[PBEsol] CaHg [#166]: electronic DOS in a window of about ±0.4 eV centered on the Fermi energy = 0.595 states/eV per atom
[MS2] B2 AlNi (remark: doubtful: the average over energy may be far from the value at the Fermi level itself, and can even change the other way): electronic DOS in a window of about ±0.4 eV centered on the Fermi energy = 0.423 states/eV per atom
[PBEsol] TiInN2 [P4/nmm], 2 + 2 superlattice: electronic DOS in a window of about ±0.4 eV centered on the Fermi energy = 0.258 states/eV per atom, Hill-averaged shear modulus GH = 131.2 GPa, E_VRH = 326.0 GPa, Poisson's ratio (Voigt–Reuss–Hill average) = 0.242, longitudinal sound velocity vl (polycrystalline) = 7.336 km/s, polycrystalline transverse sound velocity = 4.280 km/s
[r2SCAN] Mg3CdAg4 [Im-3m]: electronic DOS in a window of about ±0.4 eV centered on the Fermi energy = 0.254 states/eV per atom
[PBEsol] L10 AgPd: electronic DOS in a window of about ±0.4 eV centered on the Fermi energy = 0.551 states/eV per atom, Hill-averaged shear modulus GH = 50.87 GPa, E_VRH = 137.8 GPa, frequency of the highest optical mode at Γ in the computed cell = 205.1 cm⁻¹, mixing enthalpy (reference states: Ag and Pd, both in space group Fm3̄m) = -33.82 meV/atom, Poisson's ratio (Voigt–Reuss–Hill average) = 0.354
[PBEsol] YScB₄ [#47]: electronic DOS in a window of about ±0.4 eV centered on the Fermi energy = 0.321 states/eV per atom, Hill-averaged shear modulus GH = 173.9 GPa, E_VRH = 396.7 GPa, frequency of the highest optical mode at Γ in the computed cell = 773.6 cm⁻¹, enthalpy of mixing ΔH_mix from the P6/mmm end members YB₂ and ScB₂ = 27.55 meV/atom, Poisson's ratio (Voigt–Reuss–Hill average) = 0.141
[r2SCAN] rock salt TaC: electronic DOS in a window of about ±0.4 eV centered on the Fermi energy = 0.302 states/eV per atom, direction-averaged Drude plasma frequency = 8.433 eV, ρ0λ averaged over transport directions = 7.005 10⁻¹⁶ Ω m²; vs observed: plasma energy 7.9 eV (fit to optical phase data)
[r2SCAN] Ta₂VB₆ [#166]: electronic DOS in a window of about ±0.4 eV centered on the Fermi energy = 0.386 states/eV per atom, enthalpy of mixing ΔH_mix from the P6/mmm end members TaB₂ and VB₂ = 11.47 meV/atom
[PBE] TaV₃ [#225]: electronic DOS in a window of about ±0.4 eV centered on the Fermi energy = 1.610 states/eV per atom, mixing enthalpy (reference states: V and Ta, both in space group Im3̄m) = 44.93 meV/atom
[PBEsol] TlH3 [Pm-3m]: electronic DOS in a window of about ±0.4 eV centered on the Fermi energy = 0.139 states/eV per atom
[PBE] D022 NbAl₃: electronic DOS in a window of about ±0.4 eV centered on the Fermi energy = 0.161 states/eV per atom
[r2SCAN] Cu: electronic DOS in a window of about ±0.4 eV centered on the Fermi energy = 0.311 states/eV per atom